First-principles data

Mo3Fe3GaGe [Pm, No. 6] by DFT (PBE) => E_f 0.0 eV/atom
BiGaO3 [I4/mcm] by DFT (PBE) => E_f -1.4 eV/atom
RuIn2 [Fddd, No. 70] by rev-vdW-DF2 (remark: doubtful: it includes the strain energy of another functional's geometry) => E_f 0.1 eV/atom
MnFePtCo [Pmmm, No. 47] by SevenNet-l3i5 (machine-learned potential) => E_f -0.2 eV/atom
Al3GaSb2As2 [Fmm2] by DFT (PBEsol) => E_f -0.2 eV/atom
YAlO3 [R-3c] by DFT-LDA => E_f -3.8 eV/atom [lab value: YAlO3 (perovskite, Pnma): formation enthalpy -1813.4 kJ/mol (298 K)]
GeP2Te4 [I-4m2, No. 119] by PET-OMat-S (machine-learned potential) => E_f 0.2 eV/atom
Nb2VRu3Si3 [Amm2, No. 38] by DFT (PBEsol) => E_f -0.6 eV/atom
HfMoN2 [P-6m2, No. 187] by DFT-LDA (remark: doubtful: it includes the strain energy of another functional's geometry) => E_f -1.2 eV/atom
TaInO2 [P-6m2, No. 187] by DFT (PBEsol) => E_f -1.9 eV/atom
ZnPb3O4 [P4mm, No. 99] by DFT-LDA (remark: doubtful: it includes the strain energy of another functional's geometry) => E_f -1.3 eV/atom
CdSe (cadmium(II) selenide) [P6_3/mmc, No. 194] by PET-MAD-S 1.6 (machine-learned potential) => E_f -0.7 eV/atom [lab value: CdSe (P63mc): formation enthalpy -136.4 kJ/mol, or -0.7068 eV/atom]
Sn3Si5C4 [P3m1, No. 156] by DFT (PBE) => E_f 0.6 eV/atom
spinel cadmium aluminum oxide by PBEsol+D3(BJ) (remark: doubtful: it includes the strain energy of another functional's geometry) => E_f -2.5 eV/atom [lab value: formation enthalpy -1917 kJ/mol (298 K, Kubaschewski's thermochemical tables)]
WMoS2Se2 [P3m1, No. 156] by DFT-LDA (remark: doubtful: it includes the strain energy of another functional's geometry) => E_f -0.9 eV/atom
LiVNCl [P-6m2] by PBE+D3(BJ) => E_f -0.9 eV/atom
BaSrF2I2 [R-3m, No. 166] by PET-MAD-S 1.6 (machine-learned potential) => E_f -2.9 eV/atom
Ir2NiCu3 [P-3m1, No. 164] by MACE-MPA-0 (machine-learned potential) => E_f 0.1 eV/atom
ScGaAl2O6 [R3, No. 146] by DFT (PBE) (remark: doubtful: it includes the strain energy of another functional's geometry) => E_f -2.8 eV/atom
Li2CoRhO4 [C2/m, No. 12] by DFT (PBE) => E_f -1.3 eV/atom
AgInTcCl6 [R3, No. 146] by r²SCAN+SOC (remark: doubtful: it includes the strain energy of another functional's geometry) => E_f -0.9 eV/atom
CaCu5 [P6/mmm, No. 191] by DFT (PBE) => E_f -0.1 eV/atom
GePtS2Se2 [P3m1, No. 156] by optB88-vdW (remark: doubtful: it includes the strain energy of another functional's geometry) => E_f -0.3 eV/atom
V3NbS4Se4 [P-6m2, No. 187] by MACE-MPA-0 (machine-learned potential) (remark: doubtful: it includes the strain energy of another functional's geometry) => E_f -0.8 eV/atom
Hf2CN [Pm] by r2SCAN meta-GGA => E_f -1.7 eV/atom
MnNi5O8 [F-43m] by PBE+U => E_f -1.2 eV/atom
Os2MgZn4Ga [R-3m, No. 166] by r2SCAN meta-GGA (remark: doubtful: it includes the strain energy of another functional's geometry) => E_f 0.2 eV/atom
rutile chromium(IV) oxide, relaxed from the Pnnm structure by DFT (PBEsol) => E_f -2.0 eV/atom [lab value: formation enthalpy -598 kJ/mol (298 K)]
β-indium(II) selenide [P6_3/mmc, No. 194] by r2SCAN meta-GGA (remark: doubtful: it includes the strain energy of another functional's geometry) => E_f -0.7 eV/atom [lab value: InSe (R3m): formation enthalpy -118 kJ/mol (at 298 K)]
AlB3N4 [Imm2, No. 44] by PBE+D2 (remark: doubtful: it includes the strain energy of another functional's geometry) => E_f -0.8 eV/atom
AgInSeS [I212121] by PBEsol+D3 (remark: doubtful: it includes the strain energy of another functional's geometry) => E_f -0.4 eV/atom
Pb5S2Se2Te [I4mm, No. 107] by DFT (PBE) (remark: doubtful: it includes the strain energy of another functional's geometry) => E_f -0.5 eV/atom